γ-TaNO was studied in PET-OMat-S (machine-learned potential), where its cell volume per atom equals 13.7 A^3/atom. Measurements on it find a volume of 13.51 Å³/atom (diffraction). CsSrTlCl₆ (#149) was studied in r2SCAN+SOC, where its cell volume per atom equals 38.1 A^3/atom. Sr₂OS (#166) was studied in GGA-PBEsol, where its cell volume per atom equals 21.4 A^3/atom. CaHg₃F₈ (#221) was studied in PET-MAD-S 1.6 (machine-learned potential), where its cell volume per atom equals 14.1 A^3/atom. Within MS-B86bl, Ta₄AlGe (#97) is found to have a cell volume per atom of 16.7 A^3/atom. Within MACE-MPA-0 (machine-learned potential), YLuCuO2 (I4mm) is found to have a cell volume per atom of 18.0 A^3/atom. Within OFR2, LaScNi2Sn2 (P-3m1) is found to have a cell volume per atom of 20.5 A^3/atom. NbNiCuIn (F-43m) was studied in rSCAN, where its cell volume per atom equals 14.8 A^3/atom.